Crystal & Symmetry & System & Functional & Volume [Å³/atom] & experimental value \\
\hline
Sm3MgC & Pm-3m & - & r2SCAN & 26.7 & - \\
TlKBr$_2$ & P4/mmm, tetragonal & - & r2SCAN & 36.7 & - \\
CsBa2I5 & Cmcm & no spin & PBE & 66.2 & - \\
Ti$_4$Li$_3$O$_9$ & Amm2, orthorhombic & - & r2SCAN & 10.2 & - \\
gallium monoselenide (GaSe) & C2/m, monoclinic & - & HSE06+D3 & 25.2 & GaSe (P63/mmc): volume = 24.24 Å³/atom (diffraction) \\
YbLu2F8 & Cm & - & r2SCAN & 12.4 & - \\
ZrNb4Be2Si & Fmm2 & no spin & r2SCAN & 15.6 & - \\
Pd$_7$NiMn$_2$ & Cmmm, orthorhombic & - & PBE & 14.7 & - \\
sodium tetrafluoroscandate (NaScF$_4$) & I4$_1$/a, tetragonal & - & r2SCAN & 11.7 & NaScF4 (P31): volume = 12.50 Å³/atom (293 K, diffraction) \\
CoLiAs & P4/nmm, tetragonal & - & r2SCAN & 14.0 & - \\
Bi$_2$BaO$_6$ & P6$_3$/mcm, hexagonal & - & r²SCANh & 17.3 & - \\
CuLiTe & F$\bar{4}$3m, cubic & - & r2SCAN & 20.0 & - \\